When TlSnI3 in Cmcm is calculated with r2SCAN, the magnetic moment per atom is 0.00 μB/atom.
We ran PBE on La2O2S in I4/mmm and found that its average volume per atom is 20.0 Å^3/atom. Experiment gives La2O2S (P-3m1) a volume of 19.70 Å³/atom (diffraction).
When K3TiS4 in P-421c is calculated with r2SCAN+rVV10, the magnetic moment per atom is 0.12 μB/atom.
We ran HSE06 on CdVF₄ in P2/c, monoclinic and found that its theoretical direct band gap is 1.66 eV.
When RbBiTi₂O₆ in R3m, rhombohedral (compare: mixture) is calculated with PBEsol against the same mixture, the energy above the competing phase assemblage at the GGA-PBEsol level is 58 meV atom⁻¹.
When 12R-BaCrO₃ is calculated with r2SCAN, the formation energy per atom is -2.64 eV per atom.
We ran HSEsol on Li₃PSe₄ in P4̄3m, cubic and found that its theoretical direct band gap is 3.21 eV, its crystallographic density Dx is 2.51 g cm⁻³ and its formation energy with respect to competing phases is 17 meV atom⁻¹.
When Li₃FeO₄ in C2/c, monoclinic is calculated with r2SCAN+U, the maximum on-site magnetic moment is 2.53 Bohr magnetons, the saturation magnetization is 0.00 T and the min(E_non-FM) − EFM is -17 meV per magnetic atom.
When Li₆NI₂Br in Fm3̄m, cubic is calculated with r2SCAN, the formation energy per atom is -1.08 eV per atom.
We ran r2SCAN on Cu₅Ti₂I₁₃ in P1, triclinic and found that its crystallographic density Dx is 5.36 g cm⁻³, its formation energy with respect to competing phases is 48 meV atom⁻¹ and its cohesive energy of the solid is 2.76 eV per atom.
We ran r2SCAN+rVV10 on RaBaPb in Pnma, orthorhombic and found that its bulk modulus B0 is 19 GPa.
When Cs₂LiVO₄ in I4̄, tetragonal is calculated with r2SCAN, the theoretical energy gap is 4.19 eV. As measured, Cs2LiVO4 (orthorhombic Cmc21) has a band gap of 3.7 eV (powder, UV-vis-NIR diffuse reflectance).
We ran r2SCAN on Ba2UTiO6 in Fm-3m and found that its magnetic moment per atom is 0.20 μB/atom.
When GdNi₄Si in Cmmm, orthorhombic is calculated with r2SCAN, the average volume per atom is 13.4 Å^3/atom.
We ran PBEsol+DMFT at 600 K, paramagnetic on Al3CrO6 in C2/m (double counting: following, kelvin: 600) and found that its DMFT band gap in the paramagnetic phase is 2.8 eV, its DMFT long-time local moment along one axis in the paramagnetic state, maximum over sites is 3.0 Bohr magnetons and its largest instantaneous local magnetic moment along one axis from DMFT is 3.09 Bohr magnetons.
When CaSiF₆ in P312, trigonal (gap: G0W0) is calculated with the Bethe-Salpeter equation (on r2SCAN's bands), the Eb^BSE (lowest singlet exciton) is 1.890 eV, the splitting between the lowest singlet and the lowest bright exciton is 98 meV, the total oscillator strength of the lowest bright exciton is 0.26 per nm³, the oscillator strength of the first bright exciton along its strongest polarization direction is 0.8 per nm³ and the energy of the lowest singlet exciton relative to the lowest triplet is 257.7 meV.